DFT results

IrGa (Pnma, #62), fixed IrSi cell / PBEsol / reflectance at 589 nm: 48.84 % / refractive index at 589 nm: 2.954 / extinction coefficient at 589 nm: 2.732 / refractive index at 193 nm: 2.174 / extinction coefficient at 193 nm: 1.802
SrPbHf2O6 (Imm2), -1.5% biaxial strain in the (100) plane / HSE06+BSE / reflectance at 589 nm: 16.92 % / refractive index at 589 nm: 2.397
LiCoN (Pmn2₁, #31) / TPSS / reflectance at 589 nm: 55.34 % / refractive index at 589 nm: 3.086 / extinction coefficient at 589 nm: 3.309 / refractive index at 193 nm: 1.685 / extinction coefficient at 193 nm: 1.702
In2GaTe2S (P4mm), at 2 GPa / r2SCAN+D3(BJ) / reflectance at 589 nm: 33.87 % / refractive index at 589 nm: 2.795 / extinction coefficient at 589 nm: 1.583 / refractive index at 193 nm: 1.234 / extinction coefficient at 193 nm: 2.214
Al2SiO5 (Pnnm), at 16 GPa / G0W0+BSE / reflectance at 589 nm: 5.987 % / refractive index at 589 nm: 1.648 / refractive index at 193 nm: 1.798 / extinction coefficient at 193 nm: 0.000; vs expt.: Al2SiO5 (andalusite, Pnnm) at ambient pressure: refractive index 1.64 (at 589 nm, single value)
CdAl₂HfO₆ (P6̄m2, #187) / PBEsol / reflectance at 589 nm: 9.933 % / refractive index at 589 nm: 1.890 / extinction coefficient at 589 nm: 0.203 / refractive index at 193 nm: 2.028 / extinction coefficient at 193 nm: 0.842
Mg₄Pt₂GaGe (P6̄m2, #187) / LAK / reflectance at 589 nm: 51.71 % / refractive index at 589 nm: 3.010 / extinction coefficient at 589 nm: 2.976 / refractive index at 193 nm: 1.318 / extinction coefficient at 193 nm: 1.784
CsAgBr₂Cl (I4/mmm, #139) / LDA / reflectance at 589 nm: 25.12 % / refractive index at 589 nm: 0.959 / extinction coefficient at 589 nm: 1.133 / refractive index at 193 nm: 2.068 / extinction coefficient at 193 nm: 0.622
In₂AlP₃ (C2/m, #12), (001) in-plane biaxial strain of +2.25% / r2SCAN / reflectance at 589 nm: 51.19 % / refractive index at 589 nm: 4.004 / extinction coefficient at 589 nm: 2.787 / refractive index at 193 nm: 1.081 / extinction coefficient at 193 nm: 2.455
CaRhO (P4₂/mmc, #131), fixed CaRhN cell / PBEsol (remark: doubtful) / reflectance at 589 nm: 60.27 % / refractive index at 589 nm: 1.932 / extinction coefficient at 589 nm: 3.295
Ca3In2O6 (I4/mmm) / HSE06+BSE / reflectance at 589 nm: 12.90 % / refractive index at 589 nm: 2.121
V3B2 (P4/mbm), +1.6% biaxial strain in the (001) plane / vdW-DF-cx / reflectance at 589 nm: 53.97 % / refractive index at 589 nm: 3.790 / extinction coefficient at 589 nm: 3.161 / refractive index at 193 nm: 1.443 / extinction coefficient at 193 nm: 2.287
ZnInAsSe (R3m, #160), biaxially strained by +4.5% in the (0001) plane, cell otherwise fixed / PBEsol / reflectance at 589 nm: 39.04 % / refractive index at 589 nm: 3.885 / extinction coefficient at 589 nm: 1.276 / refractive index at 193 nm: 1.331 / extinction coefficient at 193 nm: 2.113
NaAu₂PO₄ (I4̄2m, #121) / PBEsol / reflectance at 589 nm: 18.73 % / refractive index at 589 nm: 2.396 / extinction coefficient at 589 nm: 0.510 / refractive index at 193 nm: 1.715 / extinction coefficient at 193 nm: 0.767
MgPdAu₆ (I4/mmm, #139), (001) in-plane biaxial strain of -1.6% / r2SCAN / reflectance at 589 nm: 64.38 % / refractive index at 589 nm: 1.600 / extinction coefficient at 589 nm: 3.347 / refractive index at 193 nm: 1.406 / extinction coefficient at 193 nm: 1.521
ThCuPO (P4/nmm, #129), (110) in-plane biaxial strain of -1% / PBEsol / reflectance at 589 nm: 42.92 % / refractive index at 589 nm: 4.353 / extinction coefficient at 589 nm: 1.361 / refractive index at 193 nm: 2.606 / extinction coefficient at 193 nm: 2.131
CdSnAs₂ (Ama2, #40) / GAM / reflectance at 589 nm: 35.34 % / refractive index at 589 nm: 3.319 / extinction coefficient at 589 nm: 1.370 / refractive index at 193 nm: 0.917 / extinction coefficient at 193 nm: 2.074; vs expt.: CdSnAs2 (I-42d): refractive index 3.7 (experimental value quoted from a compilation)
Cd₂Sn₂STe₃ (P4/mmm, #123) / r2SCAN / reflectance at 589 nm: 50.45 % / refractive index at 589 nm: 3.666 / extinction coefficient at 589 nm: 2.797 / refractive index at 193 nm: 1.224 / extinction coefficient at 193 nm: 1.611
CaCu₂TiS₄ (I222, #23), under 3 GPa pressure / r2SCAN / reflectance at 589 nm: 30.11 % / refractive index at 589 nm: 3.057 / extinction coefficient at 589 nm: 1.018 / refractive index at 193 nm: 1.636 / extinction coefficient at 193 nm: 1.570
Si-V, unrelaxed symmetry: Cmcm / r2SCAN (remark: doubtful: differences from other cells or methods may come from unequal k-meshes, smearings or other settings) / reflectance at 589 nm: 60.27 % / refractive index at 589 nm: 3.143 / extinction coefficient at 589 nm: 3.805; vs expt.: Si (Fd-3m): refractive index 3.4218 (at 5500 nm, 295 K, minimum-deviation prism refractometry at 5.5 µm)
Sc₅IrIn₄ (P4/mmm, #123), biaxially strained by +1% in the (001) plane, cell otherwise fixed / SCAN+rVV10 / reflectance at 589 nm: 52.14 % / refractive index at 589 nm: 3.351 / extinction coefficient at 589 nm: 3.013 / refractive index at 193 nm: 0.821 / extinction coefficient at 193 nm: 2.256
β-PbO2 (P42/mnm), +3% biaxial strain in the (001) plane / PBEsol / reflectance at 589 nm: 22.63 % / refractive index at 589 nm: 2.573 / extinction coefficient at 589 nm: 0.732 / refractive index at 193 nm: 2.052 / extinction coefficient at 193 nm: 0.824; vs expt.: unstrained PbO2 (P42/mnm): refractive index 2.3 (at 589 nm)
GeSnS2Te2 (P-3m1), on the lattice of HfSnS2Te2 / r2SCAN+D3(BJ) / reflectance at 589 nm: 33.76 % / refractive index at 589 nm: 2.847 / extinction coefficient at 589 nm: 1.546 / refractive index at 193 nm: 1.260 / extinction coefficient at 193 nm: 2.261
UNi₄Zn (F4̄3m, #216), (001) in-plane biaxial strain of +0.8% / PBEsol / reflectance at 589 nm: 61.15 % / refractive index at 589 nm: 3.738 / extinction coefficient at 589 nm: 4.005 / refractive index at 193 nm: 1.321 / extinction coefficient at 193 nm: 2.489